Simulation summary

orthorhombic CoSe2 (Pnnm)
functional: r²SCAN
dω_max/dP: 4.9 cm-1/GPa
γi of the highest-frequency mode: 1.95
smallest Gruneisen parameter of phonon modes at 50 cm-1 and above: 0.6
bulk modulus: 99 GPa

tetragonal Mn2PrSi2 (#139)
functional: r²SCAN
dω_max/dP: 6.2 cm-1/GPa
γi of the highest-frequency mode: 1.63
smallest Gruneisen parameter of phonon modes at 50 cm-1 and above: 1.1
bulk modulus: 90 GPa

tetragonal Sn3AuBa (#107)
functional: r²SCAN
dω_max/dP: 5.7 cm-1/GPa
γi of the highest-frequency mode: 1.90
smallest Gruneisen parameter of phonon modes at 50 cm-1 and above: 1.7
bulk modulus: 56 GPa

trigonal Al4Pr3Si6 (#164)
functional: r²SCAN
dω_max/dP: 6.4 cm-1/GPa
γi of the highest-frequency mode: 1.35
smallest Gruneisen parameter of phonon modes at 50 cm-1 and above: 0.53
bulk modulus: 81 GPa

Ca3Al2N4 (C2/c)
functional: r²SCAN
dω_max/dP: 7.0 cm-1/GPa
γi of the highest-frequency mode: 1.11
smallest Gruneisen parameter of phonon modes at 50 cm-1 and above: 0.57
bulk modulus: 120 GPa

monoclinic CoC6O2N6H8 (#12)
functional: r²SCAN+rVV10
dω_max/dP: -50.4 cm-1/GPa
γi of the highest-frequency mode: -0.33
smallest Gruneisen parameter of phonon modes at 50 cm-1 and above: -2.7
bulk modulus: 22 GPa

rhombohedral FeF3 (R-3c)
functional: r²SCAN+U
dω_max/dP: -4.3 cm-1/GPa
γi of the highest-frequency mode: -0.12
smallest Gruneisen parameter of phonon modes at 50 cm-1 and above: -0.12
bulk modulus: 18 GPa
expt.: bulk modulus 12 GPa (powder, high-pressure energy-dispersive X-ray diffraction)

orthorhombic CrGaSe3 (#62)
functional: r²SCAN
dω_max/dP: 5.3 cm-1/GPa
γi of the highest-frequency mode: 0.63
smallest Gruneisen parameter of phonon modes at 50 cm-1 and above: -0.3
bulk modulus: 35 GPa

Al5C3N (P63/mmc)
functional: r²SCAN
dω_max/dP: 5.5 cm-1/GPa
γi of the highest-frequency mode: 1.16
smallest Gruneisen parameter of phonon modes at 50 cm-1 and above: 0.1
bulk modulus: 180 GPa

monoclinic Sn2OF5 (#12)
functional: r²SCAN
dω_max/dP: 9.4 cm-1/GPa
γi of the highest-frequency mode: 0.70
smallest Gruneisen parameter of phonon modes at 50 cm-1 and above: -1.4
bulk modulus: 55 GPa

AsTe (Fm-3m)
functional: r²SCAN+rVV10
dω_max/dP: 5.8 cm-1/GPa
γi of the highest-frequency mode: 2.80
smallest Gruneisen parameter of phonon modes at 50 cm-1 and above: 2.8
bulk modulus: 71 GPa

InAl3Sb4 (P-43m)
functional: r²SCAN+rVV10
dω_max/dP: 6.6 cm-1/GPa
γi of the highest-frequency mode: 1.09
smallest Gruneisen parameter of phonon modes at 50 cm-1 and above: -2.3
bulk modulus: 54 GPa

tetragonal Rh4NdB4 (#137)
functional: r²SCAN
dω_max/dP: 6.1 cm-1/GPa
γi of the highest-frequency mode: 2.03
smallest Gruneisen parameter of phonon modes at 50 cm-1 and above: 0.7
bulk modulus: 236 GPa

bixbyite indium sesquioxide (#206)
functional: r²SCAN
dω_max/dP: 5.5 cm-1/GPa
γi of the highest-frequency mode: 1.49
smallest Gruneisen parameter of phonon modes at 50 cm-1 and above: -0.6
bulk modulus: 169 GPa
expt.: bulk modulus 194 GPa (powder, XRD equation of state)

HfRuP (P-62m)
functional: r²SCAN
dω_max/dP: 2.9 cm-1/GPa
γi of the highest-frequency mode: 1.84
smallest Gruneisen parameter of phonon modes at 50 cm-1 and above: 1.68
bulk modulus: 233 GPa

monoclinic niobium diantimonide (NbSb2) (#12)
functional: r²SCAN
dω_max/dP: 4.1 cm-1/GPa
γi of the highest-frequency mode: 1.69
smallest Gruneisen parameter of phonon modes at 50 cm-1 and above: 0.8
bulk modulus: 102 GPa

cubic Laves phase Rh2Ca
functional: r²SCAN
dω_max/dP: 5.1 cm-1/GPa
γi of the highest-frequency mode: 2.67
smallest Gruneisen parameter of phonon modes at 50 cm-1 and above: -0.4
bulk modulus: 137 GPa

jadeite (AlNaSi2O6)
functional: r²SCAN
dω_max/dP: 4.7 cm-1/GPa
γi of the highest-frequency mode: 0.59
smallest Gruneisen parameter of phonon modes at 50 cm-1 and above: 0.25
bulk modulus: 137 GPa
expt.: bulk modulus 143 GPa (single crystal, single-crystal sound velocities)

Cu2ZnSnS4 (I-4)
functional: r²SCAN
dω_max/dP: 6.2 cm-1/GPa
γi of the highest-frequency mode: 1.39
smallest Gruneisen parameter of phonon modes at 50 cm-1 and above: -0.4
bulk modulus: 77 GPa
expt.: bulk modulus 74 GPa (ordered kesterite, 300 K, high-pressure powder XRD)

monoclinic barium diazenide (BaN2) (#15)
functional: r²SCAN
dω_max/dP: 5.1 cm-1/GPa
γi of the highest-frequency mode: 0.19
smallest Gruneisen parameter of phonon modes at 50 cm-1 and above: 0.13
bulk modulus: 56 GPa

YCo4B4 (P42/nmc)
functional: r²SCAN
dω_max/dP: 5.8 cm-1/GPa
γi of the highest-frequency mode: 1.64
smallest Gruneisen parameter of phonon modes at 50 cm-1 and above: 0.3
bulk modulus: 233 GPa

monoclinic B13N2 (#12)
functional: r²SCAN
dω_max/dP: 3.7 cm-1/GPa
γi of the highest-frequency mode: 0.71
bulk modulus: 245 GPa
expt.: B13N2 (phase not stated): bulk modulus 200 GPa (300 K, pressure derivative fixed at 4, X-ray diffraction under pressure)

15R-carborundum
functional: r²SCAN
dω_max/dP: 4.4 cm-1/GPa
γi of the highest-frequency mode: 1.07
smallest Gruneisen parameter of phonon modes at 50 cm-1 and above: -0.02
bulk modulus: 228 GPa
expt.: bulk modulus 224 GPa (15R, XRD)

hexagonal NiZr2As2 (#194)
functional: r²SCAN
dω_max/dP: 3.3 cm-1/GPa
γi of the highest-frequency mode: 1.45
smallest Gruneisen parameter of phonon modes at 50 cm-1 and above: 1.1
bulk modulus: 144 GPa

t-tellurium
functional: r²SCAN+rVV10
dω_max/dP: -2.9 cm-1/GPa
γi of the highest-frequency mode: -0.40
smallest Gruneisen parameter of phonon modes at 50 cm-1 and above: -1.3
bulk modulus: 20 GPa
expt.: bulk modulus 23.3 GPa (298 K)

orthorhombic HgMg2S3 (#43)
functional: r²SCAN
dω_max/dP: 7.8 cm-1/GPa
γi of the highest-frequency mode: 1.21
smallest Gruneisen parameter of phonon modes at 50 cm-1 and above: -1.1
bulk modulus: 59 GPa

alpha-zirconium sulphate
functional: r²SCAN
dω_max/dP: 0.9 cm-1/GPa
γi of the highest-frequency mode: 0.06
smallest Gruneisen parameter of phonon modes at 50 cm-1 and above: -4.4
bulk modulus: 83 GPa

C15b Laves phase SnCu4Mg
functional: r²SCAN
dω_max/dP: 5.8 cm-1/GPa
γi of the highest-frequency mode: 2.18
smallest Gruneisen parameter of phonon modes at 50 cm-1 and above: 0.9
bulk modulus: 116 GPa

SiB3 (Imma)
functional: r²SCAN
dω_max/dP: 7.5 cm-1/GPa
γi of the highest-frequency mode: 1.14
smallest Gruneisen parameter of phonon modes at 50 cm-1 and above: -0.84
bulk modulus: 163 GPa

monoclinic InTeI (#14)
functional: r²SCAN+rVV10
dω_max/dP: 3.9 cm-1/GPa
γi of the highest-frequency mode: 0.27
smallest Gruneisen parameter of phonon modes at 50 cm-1 and above: 0.03
bulk modulus: 13 GPa

isoferroplatinum (Pt3Fe)
functional: r²SCAN
dω_max/dP: 2.1 cm-1/GPa
γi of the highest-frequency mode: 2.78
smallest Gruneisen parameter of phonon modes at 50 cm-1 and above: 2.7
bulk modulus: 250 GPa

perovskite TiGdO3
functional: r²SCAN+U
dω_max/dP: 4.5 cm-1/GPa
γi of the highest-frequency mode: 1.33
smallest Gruneisen parameter of phonon modes at 50 cm-1 and above: 0.51
bulk modulus: 188 GPa